Calculated properties

Crystal & Space group & Case & Theory & Remark & Highest phonon wavenumber at q = 0 (without LO–TO splitting) [cm⁻¹] & measured \\
\hline
Al3PAsSb & P3m1 & +0.75% shear strain between [0001] and [11-20] & PBEsol & without LO-TO splitting & 425 & - \\
Cd$_{3}$Pd & Pm$\bar{3}$m, cubic & +3% uniaxial strain along [001], other dimensions held & PET-OMAD-S (machine-learned potential) & without LO-TO splitting & 157 & - \\
HfTe$_{2}$ & P$\bar{3}$m1, trigonal & +2.4% uniaxial strain along [0001] & PBE+D3(BJ) & without LO-TO splitting & 183 & - \\
AsTa & I4$_{1}$md, tetragonal & - & r2SCAN & without LO-TO splitting & 258 & highest zone-centre phonon 261 cm⁻¹ (at room temperature, by polarised Raman scattering, on a single crystal) \\
CuPt-ordered AsGa$_{2}$P & - & +1.5% uniaxial strain along [0001] & MACE-MPA-0 (machine-learned potential) & without LO-TO splitting & 328 & - \\
Be$_{3}$In & P$\bar{6}$m2, hexagonal & - & PET-OMAD-S (machine-learned potential) & without LO-TO splitting & 591 & - \\
GeS$_{2}$Sn & Cmc2$_{1}$, orthorhombic & - & vdW-DF-cx & without LO-TO splitting & 295 & - \\
N$_{2}$RuZr & R$\bar{3}$m, rhombohedral & +2.4% shear strain between [0001] and [1-100] & r2SCAN & without LO-TO splitting & 620 & - \\
AlN$_{2}$Sc & P4/mmm, tetragonal & +1% biaxial strain in the (001) plane & PBE & without LO-TO splitting & 623 & - \\
MgHgSeTe & P3m1 & - & SevenNet-0 (machine-learned potential) & without LO-TO splitting & 262 & - \\
GeSiW & P3$_{2}$12, trigonal & +0.75% uniaxial strain along [0001] & PBEsol & without LO-TO splitting & 351 & - \\
AgCl$_{4}$Sb & P3m1, trigonal & - & PBE+D3(BJ) & without LO-TO splitting & 318 & - \\
half-Heusler TiPtGe & F-43m & - & RPBE & without LO-TO splitting & 230 & - \\
Al$_{2}$InSb$_{3}$ & I$\bar{4}$m2, tetragonal & - & LDA & without LO-TO splitting & 332 & - \\
S$_{2}$Ti & P$\bar{3}$m1, trigonal & - & PBE+D3(BJ) & without LO-TO splitting & 384 & - \\
cubic BAs & F-43m & - & GFN1-xTB (tight binding) & without LO-TO splitting & 703 & highest zone-centre phonon 698 cm⁻¹ (zinc blende, single crystal, 294 K, Raman spectroscopy) \\
CdS & P6$_{3}$mc, hexagonal & on the lattice of CdSe & r2SCAN+SOC & without LO-TO splitting & 246 & CdS (F-43m): highest zone-centre phonon 246 cm⁻¹ (film, 4.1 nm, 100 K, in situ resonant Raman) \\
rocksalt NY & - & - & PBE & without LO-TO splitting & 173 & - \\
FeSi-type RuSi & P2$_{1}$3, cubic & - & PET-OMat-S (machine-learned potential) & without LO-TO splitting & 430 & - \\
antiperovskite AlNTi$_{3}$ & - & +3% uniaxial strain along [110] & LDA & without LO-TO splitting & 705 & - \\
diamond (C) & - & -1% biaxial strain in the (001) plane & GFN1-xTB (tight binding) & without LO-TO splitting & 1341 & unstrained C (diamond, Fd-3m): highest zone-centre phonon 1332 cm⁻¹ (single crystal, T2g, Raman) \\
Cu6PAs & P4/mmm & - & PBE & without LO-TO splitting & 244 & - \\
ZrSn3S8 & R-3m & +0.8% uniaxial strain along [0001] & PET-OMat-S (machine-learned potential) & without LO-TO splitting & 311 & - \\
AlMn$_{3}$Pt$_{4}$ & Im$\bar{3}$m, cubic & - & MACE-MPA-0 (machine-learned potential) & not the ground state; without LO-TO splitting & 244 & - \\